Calculated properties

AuAlTi2O6 (P4/mmm), at 3 GPa | DFT (PBEsol) (remark: doubtful: the average over energy may be far from the value at the Fermi level itself, and can even change the other way) | density of states N(E) averaged over approximately EF ± 0.2 eV: 0.222 states/eV per atom
YRh₂GaSi (P4/nmm) | hybrid DFT (HSE06) | computed Eg: 0.00 eV
NbWSe5 (P21/m) | r²SCAN+rVV10 | lattice parameter a: 9.457 angstrom | lattice parameter b: 3.446 angstrom | c: 10.25 angstrom | crystallographic density Dx: 7.238 g cm⁻³ | nearest-neighbor distance averaged over all atoms: 2.510 angstrom | ∠(a, c) of the conventional cell: 112.7 deg
La₄Tl₃ (R-3) | DFT (PBEsol) (remark: without LO-TO splitting) | maximum zone-center phonon frequency (no LO-TO splitting): 113 cm^-1
C₁₀H₆P₄O₄ (Fmmm) | rVV10 | V/N: 13.8 Å³ per atom
Al₆C₃N₂ (R-3m), 12 GPa | DFT (r2SCAN) | lattice parameter a: 3.189 angstrom | c: 39.43 angstrom | crystallographic density Dx: 3.242 g cm⁻³ | nearest-neighbor distance averaged over all atoms: 1.866 angstrom | minimum distance from Al to its nearest neighbors: 1.791 angstrom | maximum distance from Al to its first-shell neighbors: 1.962 angstrom [measured: Al6C3N2 (R-3m) at ambient pressure: a = 3.248, c = 40.03 Å (X-ray diffraction), density 3.04 g/cm³]
Ba₂MnP₂O₈ (C2/m), under biaxial strain of +0.8% in the (001) plane | DFT (r2SCAN) | largest single-site spin moment (m_max): 4.307 Bohr magnetons | strain energy per atom: 0.960 meV per atom | mean biaxial stress (tension positive): 1.153 GPa
Li₂MgCdAs₂ (P-4m2) | MACE-MPA-0+D3(BJ) (machine-learned potential) | elastic modulus C44: 33.50 GPa | Poisson's ratio νH in the Hill approximation: 0.277 | vL (polycrystal): 4.859 km/s | speed of sound (shear waves, polycrystal): 2.700 km/s | elastic Debye temperature θD: 331.7 K
Ni₅GeAs (P4/mmm) | DFT (LDA) | density of states N(E) averaged over approximately EF ± 0.2 eV: 0.613 states/eV per atom
CdMg₂Zn₂SeTe₄ (Cm) | PET-OMat-S+D3(BJ) (machine-learned potential) | V/N: 30.0 Å³ per atom
CuTiNS (R-3m), at 4 GPa | DFT (PBEsol) | density of states N(E) averaged over approximately EF ± 0.2 eV: 0.154 states/eV per atom
NiCo₆Ag (P4/mmm), 3 GPa | DFT (PBEsol) | V/N: 11.1 Å³ per atom
BaSrNi₂Zn₂Ge₄ (C222), 8 GPa | DFT (PBEsol) | computed Eg: 0.00 eV
GaAlPSb (P3m1) | DFT (LDA) | elastic modulus C44: 30.13 GPa | Poisson's ratio νH in the Hill approximation: 0.268 | empirical Vickers hardness estimate: 5.475 GPa | vL (polycrystal): 5.139 km/s | speed of sound (shear waves, polycrystal): 2.891 km/s | elastic Debye temperature θD: 332.6 K
fcc Co, -1% [001] uniaxial strain | hybrid DFT (HSE06) | total magnetic moment per atom: 1.82 μB per atom [measured: unstrained Co (fcc, Fm-3m): saturation moment per atom 1.7 μB (bulk phase value)]
Au₂B₂S₂TeSe (C2) | AM05 (remark: doubtful: it includes the strain energy of another functional's geometry) | ΔHf: 0.03 eV atom⁻¹
NiSi (Pmmn), +3.6% shear strain between [100] and [001] | OFR2 | density of states N(E) averaged over approximately EF ± 0.2 eV: 0.277 states/eV per atom | average band velocity magnitude at EF: 5.823 10⁵ m/s | strain energy per atom: 5.472 meV per atom | shear stress: 4.314 GPa
Sc3Sb2Te (P-3m1), on the lattice of Y3Sb2Te | MACE-MPA-0 (machine-learned potential) | elastic modulus C44: 19.56 GPa | Poisson's ratio νH in the Hill approximation: 0.212 | vL (polycrystal): 3.525 km/s | speed of sound (shear waves, polycrystal): 2.131 km/s | elastic Debye temperature θD: 225.9 K
HfZr₄MoSi₄ (P4/m) | MACE-MPA-0 (machine-learned potential) | elastic modulus C44: 121.9 GPa | Poisson's ratio νH in the Hill approximation: 0.245 | vL (polycrystal): 6.126 km/s | speed of sound (shear waves, polycrystal): 3.561 km/s | elastic Debye temperature θD: 451.1 K
Rh₂CoPtAl₄ (R-3m), under biaxial strain of +2% in the (0001) plane | hybrid DFT (HSE06) (remark: doubtful) | strain energy per atom: 12.15 meV per atom | mean biaxial stress (tension positive): 7.188 GPa
Cu₄AgAl₅ (P4/mmm), +2.4% [110] uniaxial strain | HSEsol | V/N: 13.8 Å³ per atom
Zn4SiGe3O12 (Cm), +2% biaxial strain in the (010) plane | hybrid DFT (HSE06) | computed Eg: 4.71 eV
Ta₄IrCu₃ (Pmmm), +2.25% uniaxial deformation along [010], cell otherwise fixed | SG4 | density of states N(E) averaged over approximately EF ± 0.2 eV: 0.759 states/eV per atom | strain energy per atom: 5.741 meV per atom | σ (uniaxial, tension positive): 5.704 GPa
TlTaF6 (R-3m) | hybrid DFT (HSE06) | computed smallest direct gap: 7.321 eV | median of the optical transition energies: 10.09 eV
Sc₃CuO (P4/mbm) | DFT (PBEsol) | V/N: 15.7 Å³ per atom
Ca₂SSe (I-42d) | AM05 | V/N: 32.6 Å³ per atom
Mg₆TeSe₅ (C2/m) | DFT (r2SCAN) | ΔHf: -1.36 eV atom⁻¹
Hf3TaS2Te5Se (Pm), +3% biaxial strain in the (010) plane | r²SCAN+D3(BJ) | lattice parameter a: 9.400 angstrom | lattice parameter b: 3.728 angstrom | c: 9.834 angstrom | crystallographic density Dx: 7.216 g cm⁻³ | nearest-neighbor distance averaged over all atoms: 2.677 angstrom | minimum distance from Ta to its nearest neighbors: 2.590 angstrom
Au₃RuF₇ (Imm2) | DFT (LDA) (remark: doubtful: it includes the strain energy of another functional's geometry) | ΔHf: -1.06 eV atom⁻¹
C₈H₄N₂ (P2₁/c) | HSE06+D3 | V/N: 11.4 Å³ per atom [measured: volume 11.77 Å³/atom (293 K, diffraction)]
trirutile Ta₂VO₆, (001)-plane biaxial strain: +3%, cell clamped out of plane | r²SCANh (remark: not the ground state) | computed Eg: 1.26 eV
V₅ReRu₄ (P4/mmm) | r²SCAN+rVV10 | ΔHf: -0.32 eV atom⁻¹